Formula & Symmetry & System & observed & Method & Remark & Result \\
\hline
As2BeK2Rb2 & R-3m & - & - & PBEsol & doubtful & static relative permittivity 8.5 \\
BaBrF & P4/nmm & fixed SrFBr cell & - & r²SCAN & - & average nearest-neighbor distance ⟨dNN⟩ 2.787 angstrom; average Ba-site bond length (4 nearest neighbors) 2.574 angstrom \\
Ti5Ir3 & P4/mmm & - & - & MACE-MPA-0 (machine-learned potential) & - & cell volume per atom 15.1 Å³ per atom \\
BGaTi3 & Pm-3m & - & - & PET-OMat-S (machine-learned potential) & - & isotropic aggregate VP 7.177 km/s; speed of sound (shear waves, polycrystal) 4.336 km/s; Debye temperature from elastic wave velocities 574.1 K \\
MnOSn3 & Pm-3m & - & - & HSE06 & without LO-TO splitting & ω_max(Γ) 100 1/cm \\
CrTa5 & C2/m & -1% strain applied along the [001] axis & - & r2SCAN+rVV10 & - & DOS within ~0.2 eV of EF 1.137 states/eV per atom; strain energy per atom 1.032 meV atom⁻¹; uniaxial stress (tension positive) -1.893 GPa \\
AlInO6W & P312 & -1% (10-10) biaxial strain & - & r²SCAN & - & c-axis lattice parameter 4.320 angstrom; density ρ 7.498 g/cc; average nearest-neighbor distance ⟨dNN⟩ 1.938 angstrom; minimum first-shell distance around O 1.907 angstrom; longest center-to-vertex distance in the O coordination polyhedron 2.133 angstrom; out-of-plane strain normal to (10-10) 0.806 % \\
HfNa2O6S & R-3 & - & - & MS1 & - & calculated band-gap energy 3.56 eV \\
NW & P6_3/mmc & - & - & PBEsol & - & basal-plane ρλ 4.950 10⁻¹⁶ Ω m²; ρ0λ along c 8.792 10⁻¹⁶ Ω m²; energy relative to the Cm phase 130.9 meV atom⁻¹ \\
B2CuTi2 & Cmmm & - & - & LDA & - & calculated band-gap energy 0.00 eV \\
CdN6 & C2 & - & - & r²SCAN & without LO-TO splitting & ω_max(Γ) 2185 1/cm \\
Ba3Mn2O5 & Immm & - & - & PBEsol & not the ground state & formation energy per atom -2.23 eV per atom \\
Al2CuLa & F-43m & - & - & LDA & - & cell volume per atom 18.9 Å³ per atom \\
Cd4Co & I4/m & - & - & BEEF-vdW & - & DOS within ~0.2 eV of EF 0.537 states/eV per atom \\
CaF6Re & R-3 & +2% biaxial strain in (11-20), no Poisson relaxation & - & HSEsol & - & magnetic moment 0.38 Bohr magnetons per atom \\
Al3NiRu2 & P-3m1 & - & - & PBEsol & without LO-TO splitting & ω_max(Γ) 361 1/cm \\
stannite Cu2SiTe4Zn & I-42m & - & band gap = 1.47 eV (tetragonal) & PBEsol & - & calculated band-gap energy 0.20 eV \\
ordered Si0.5Ge0.5 & P2_1 & -1% strain applied along the [100] axis & Si0.5Ge0.5 (alloy, amorphous): optical gap = 1.45 eV (film, hydrogenated a-Si,Ge:H, about 50 at.% Ge, glow discharge, Tauc plot) & DD-r2SCANH & - & calculated band-gap energy 1.29 eV \\
CScY & P2/m & +1.6% strain applied along the [010] axis & - & PET-OMat-S (machine-learned potential) & - & lowest zone-centre optic mode frequency (negative when imaginary) 123.7 1/cm \\
NOV & P2_1/c & - & - & B1WC & - & calculated direct band gap 1.697 eV \\
Ga2IrSc & Cmcm & - & - & r²SCAN & - & DOS within ~0.2 eV of EF 0.545 states/eV per atom \\
FePt & P4/nmm & - & - & PET-OMat-S (machine-learned potential) & - & lowest zone-centre optic mode frequency (negative when imaginary) 66.94 1/cm \\
C4MoNbW2 & Cmm2 & - & - & HSE06 & - & formation energy per atom -0.20 eV per atom \\
ordered Rb0.5K1.5Po & P-4m2 & - & - & PBEsol+SOC & doubtful: it includes the strain energy of another functional's geometry & formation energy referenced to the Fm-3m phases of K2Po and Rb2Po 3.400 meV atom⁻¹ \\
Heusler Cu2InLu & - & - & volume = 17.24 Å³/atom (diffraction) & PET-OMat-S (machine-learned potential) & - & cell volume per atom 17.4 Å³ per atom \\
CsRbH2I4 & I422 & - & - & TPSSh & - & calculated band-gap energy 4.70 eV \\
GeI2Sr4Te & P2/m & +1.5% strain applied along the [100] axis & - & rev-vdW-DF2 & - & cell volume per atom 38.7 Å³ per atom \\
beta-BMo & Cmcm & - & - & HSE06 & - & DOS within ~0.2 eV of EF 0.341 states/eV per atom; Fermi velocity averaged over the Fermi surface 7.471 10⁵ m/s \\
GeNiO6Pt & Cm & - & - & rVV10 & - & conduction-band effective mass 1.70 m_e \\
GeSi2Ta2V & Cmmm & - & - & r²SCAN & - & DOS within ~0.2 eV of EF 0.491 states/eV per atom; ħω_p (directional average) 6.126 eV; ρ0λ averaged over transport directions 9.175 10⁻¹⁶ Ω m² \\
Cd2Hg2Mg2S5Te & C2 & -3% strain applied along the [010] axis & - & HSE06 & - & cell volume per atom 26.0 Å³ per atom \\
La3SnZn2 & P4/mmm & - & - & HSE03 & - & DOS within ~0.2 eV of EF 0.761 states/eV per atom \\